{"compound": "GaAlO3", "space_group": "R3m, no. 160", "system": "+0.5% biaxial strain in the (0001) plane", "method": "LDA", "remark": "doubtful: it relaxed to a cell whose proportions differ from the given one's by over 8%", "hole mass (harmonic mean over directions) [m_e]": 0.750, "energy relative to the unstrained cell [meV/atom]": 0.576, "mean in-plane stress, positive in tension [GPa]": 2.381}
{"compound": "LaRuC", "space_group": "P4/nmm, no. 129", "method": "PW91", "density of states within about 0.2 eV of the Fermi level [states/eV per atom]": 0.945}
{"compound": "wurtzite ZnO", "space_group": "P63mc", "system": "-2.25% biaxial strain in the (0001) plane, other dimensions held", "method": "LDA", "computed smallest direct gap [eV]": 0.850, "expt.": "unstrained ZnO (P63mc): band gap 3.4 eV (298 K)"}
{"compound": "AuBiIn", "space_group": "F-43m, no. 216", "method": "PET-OMat-S (machine-learned potential)", "volume [Å³/atom]": 27}
{"compound": "PbAl2C2", "space_group": "P-3m1, no. 164", "method": "r2SCAN", "energy of formation [eV/atom]": 0.3}
{"compound": "purple gold (AuAl2)", "method": "WC", "density of states within about 0.2 eV of the Fermi level [states/eV per atom]": 0.301, "mean Fermi velocity [10⁵ m/s]": 11.06}
{"compound": "Sc2GaN3", "space_group": "I4/mmm, no. 139", "method": "PBEsol", "lattice constant a [Å]": 3.121, "lattice constant c [Å]": 13.13, "density [g/cm³]": 5.233, "mean distance to the nearest neighbour [Å]": 2.151}
{"compound": "AgCu2Al", "space_group": "P-3m1", "method": "r2SCAN", "bulk modulus [GPa]": 125}
{"compound": "cubic BaF2", "space_group": "Fm-3m", "system": "at 5 GPa", "method": "PBEsol+D3(BJ)", "mean electron mass [m_e]": 0.48}
{"compound": "zinc blende boron arsenide", "system": "+3% biaxial strain in the (001) plane", "method": "PBE0@PBE", "computed smallest direct gap [eV]": 4.217, "expt.": "unstrained BAs (F-43m): smallest direct gap 4.12 eV (298 K, ellipsometry)"}
{"compound": "SrHgO2", "space_group": "R-3m, no. 166", "system": "+1.5% biaxial strain in the (0001) plane", "method": "r2SCAN", "energy relative to the unstrained cell [meV/atom]": 2.071, "mean in-plane stress, positive in tension [GPa]": 1.246}
{"compound": "rutile-type silica", "system": "+2% uniaxial strain along [110]", "method": "non-SCC DFTB (tight binding)", "volume [Å³/atom]": 8, "expt.": "unstrained SiO2 (P42/mnm): volume 7.79 Å³/atom (diffraction)"}
{"compound": "rock salt hafnium carbide", "method": "r2SCAN", "remark": "without LO-TO splitting", "top optical phonon [cm-1]": 419}
{"compound": "sphalerite (zinc sulfide)", "system": "-3% uniaxial strain along [001]", "method": "HSE06@PBE", "computed band gap [eV]": 3.3, "expt.": "unstrained ZnS (zincblende, F-43m): band gap 3.7 eV (300 K)"}
{"compound": "defect chalcopyrite CdIn2Te4", "space_group": "I-4", "method": "PET-OMAD-S (machine-learned potential)", "volume [Å³/atom]": 34, "expt.": "volume 34.10 Å³/atom (diffraction)"}
{"compound": "Pb4Se3S", "space_group": "Pm-3m", "method": "WC", "remark": "doubtful: the gap is so narrow that the bands may be crossed or inverted", "computed band gap [eV]": 0.0}
{"compound": "BGaAl2N4", "space_group": "I-4, no. 82", "method": "PBEsol", "bulk modulus [GPa]": 231}
{"compound": "lithium calcium germanate", "space_group": "I-42m, no. 121", "method": "RPBE", "energy of formation [eV/atom]": -2.2}
{"compound": "B3 aluminum phosphide", "system": "+0.5% biaxial strain in the (001) plane", "method": "HSE06", "computed band gap [eV]": 2.3, "expt.": "unstrained AlP (F-43m): band gap 2.45 eV (300 K)"}
{"compound": "breithauptite (nickel antimonide)", "space_group": "P63/mmc, no. 194", "system": "-3% uniaxial strain along [0001]", "method": "PBEsol", "remark": "without LO-TO splitting", "top optical phonon [cm-1]": 299}
{"compound": "ε-titanium hydride", "space_group": "I4/mmm, no. 139", "method": "r2SCAN", "density of states within about 0.2 eV of the Fermi level [states/eV per atom]": 0.329}
{"compound": "Ti2Pt2GeSi", "space_group": "P-4m2", "method": "PET-OMAD-S (machine-learned potential)", "bulk modulus [GPa]": 164}
{"compound": "YTlTe2", "space_group": "R-3m", "method": "PBEsol", "elastic constant C33 [GPa]": 59.63, "elastic constant C44 [GPa]": 31.33, "Poisson's ratio (Hill average)": 0.248, "longitudinal speed of sound in a polycrystal [km/s]": 3.059, "transverse speed of sound in a polycrystal [km/s]": 1.771, "elastic Debye temperature [K]": 182.5}
{"compound": "rock salt tin arsenide", "system": "+2% uniaxial strain along [001], other dimensions held", "method": "LDA", "computed band gap [eV]": 0.0}